Computed values

We ran DFT (PBEsol) on W$_2$CoIr [Pmma, no. 51] ((010) in-plane biaxial strain of -0.75%) and found that its volume per atom is 14 Å³/atom.
When Cs$_4$ZnCdSb$_2$H$_2$ [Pm, no. 6] (+0.5% [001] uniaxial strain) is calculated with DFT (PBEsol), the volume per atom is 36 Å³/atom.
We ran r2SCAN+D4 on Cu2Ag7 [P-31m] (at 6 GPa) and found that its volume per atom is 15 Å³/atom.
When elpasolite Cs$_2$KGaF$_6$ (+1% [001] uniaxial strain) is calculated with HSE06 hybrid DFT, the volume per atom is 19 Å³/atom.
Experimentally, CH3Cl3Sn (Pnma) at ambient pressure has a volume of 20.38 Å³/atom (293 K, diffraction). We ran rVV10 on CH$_3$Cl$_3$Sn [Pnma, no. 62] (at 6 GPa) and found that its volume per atom is 15 Å³/atom.
When Pb$_2$MgSi$_2$O$_7$ [P$\bar{4}$2$_1$m, no. 113] is calculated with DFT-LDA, the volume per atom is 14 Å³/atom.
In the lab, unstrained ZnGeP2 (I-42d) shows a volume of 20.05 Å³/atom (diffraction). When chalcopyrite-type ZnGeP$_2$ ((110) in-plane biaxial strain of -0.5%) is calculated with PET-OMat-S (machine-learned potential), the volume per atom is 20 Å³/atom.
We ran HSE06 hybrid DFT on Lu$_5$Cu$_4$Al [P4/mmm, no. 123] and found that its volume per atom is 20 Å³/atom.
In experiments on ScRh (Pm-3m), the volume is 16.45 Å³/atom (diffraction). We ran DFT (PBEsol) on CsCl-type ScRh and found that its volume per atom is 16 Å³/atom.
We ran r2SCAN+D3(BJ) on 1T-SiTe$_2$ [P$\bar{3}$m1, no. 164] (+1.2% [1$\bar{1}$00] uniaxial strain) and found that its volume per atom is 28 Å³/atom.
When PbNb$_6$S$_{16}$ [Amm2, no. 38] (at 4 GPa) is calculated with PET-OMat-S (machine-learned potential), the volume per atom is 22 Å³/atom.
When PbSi$_5$ [Fmm2, no. 42] (at 0.5 GPa) is calculated with PET-OMat-S (machine-learned potential), the volume per atom is 24 Å³/atom.
When TiTa$_2$NiAl$_8$ [Fmmm, no. 69] (ordered Fmmm structure with 100% unlike-atom pairs) is calculated with DFT (PBEsol), the volume per atom is 15 Å³/atom.
When Ca$_2$Lu$_2$O$_5$ [P4/mmm, no. 123] is calculated with HSE06 hybrid DFT, the volume per atom is 15 Å³/atom.
Measurements on TaO2 (I41/a) find a volume of 11.31 Å³/atom (diffraction). We ran r2SCAN-L on rutile TaO$_2$ and found that its volume per atom is 12 Å³/atom.
When MgTaCu$_4$ [F$\bar{4}$3m, no. 216] is calculated with PET-OMAD-S (machine-learned potential), the volume per atom is 13 Å³/atom.